Simulation summary

CdZrF6 (P-31c) by GGA-PBEsol -> calculated direct gap E$_{g}$,dir 5.900 eV
BiNS$_{2}$Cl$_{6}$ (Immm, No. 71) by HSE06+D3 -> calculated direct gap E$_{g}$,dir 1.706 eV
AlB6As7 (R3) by HSE -> calculated direct gap E$_{g}$,dir 2.956 eV
Cd$_{2}$Hg$_{2}$Zn$_{4}$SeS$_{7}$ (Pm, No. 6), shear strain of +3% between the [010] and [001] directions by M06-SX -> calculated direct gap E$_{g}$,dir 1.840 eV
ScCuOTe (R$\bar{3}$m, No. 166) by HSE -> calculated direct gap E$_{g}$,dir 0.723 eV
HfZr2S2Te4 (Cm), +2.4% biaxial strain in the (001) plane by optB88-vdW (remark: doubtful: the gap is so narrow that the bands may be crossed or inverted) -> calculated direct gap E$_{g}$,dir 0.237 eV
C$_{14}$H$_{10}$N$_{4}$O$_{4}$ (P$\bar{1}$, No. 2), uniaxial ε_[100] = -2.4%, ε$_{⊥}$ = 0 by LDA -> calculated direct gap E$_{g}$,dir 2.325 eV
Ge2SeTe (Cm), +3% biaxial strain in the (001) plane, other dimensions held by HSE -> calculated direct gap E$_{g}$,dir 1.127 eV, elastic strain energy 10.14 meV per atom, ⟨σ$_{∥}$⟩ (tension positive) 2.081 GPa
Cu2HgSnTe4 (I-4) by HSE12s -> calculated direct gap E$_{g}$,dir 0.407 eV
SrCaSc4O8 (Amm2) by GGA-PBEsol -> calculated direct gap E$_{g}$,dir 2.832 eV
α-quartz GeO$_{2}$, uniaxial strain ε = -3% along [0001] by HSE -> calculated direct gap E$_{g}$,dir 5.652 eV; vs expt.: unstrained GeO2 (hexagonal, quartz type, P3121): band gap = 6.6 eV
ε-TeI$_{4}$, uniaxial strain ε = +0.75% along [001] by r2SCAN+D3(BJ) -> calculated direct gap E$_{g}$,dir 1.850 eV
LiIO$_{3}$ (P6$_{3}$, No. 173), uniaxial strain ε = +2% along [0001] by GGA-PBEsol -> calculated direct gap E$_{g}$,dir 3.558 eV
HgMg$_{2}$Zn$_{2}$STe$_{4}$ (P1, No. 1) by LAK -> calculated direct gap E$_{g}$,dir 1.704 eV
ZnS (Cmcm, No. 63) by HSE -> calculated direct gap E$_{g}$,dir 3.278 eV; vs expt.: ZnS (cubic, F-43m): band gap = 3.68 eV (298 K)
zircon-type ZrSiO$_{4}$ by HSE -> calculated direct gap E$_{g}$,dir 6.811 eV, shear modulus (VRH average) 107.9 GPa, Hill Young's modulus E$_{H}$ 279.7 GPa, elastic stiffness constant C$_{11}$ 420.2 GPa, elastic stiffness constant C$_{12}$ 66.32 GPa, elastic stiffness constant C$_{13}$ 155.9 GPa; vs expt.: shear modulus = 109 GPa (zircon, single crystal, 298 K, isotropic average, nonmetamict), Young's modulus = 195 GPa (zircon, ceramic, 298 K, monolithic, average of four samples, flexure load-deflection), C11 = 423 GPa (zircon), C12 = 70.3 GPa (ultrasonic pulse superposition and phase comparison), C13 = 150.2 GPa (zircon)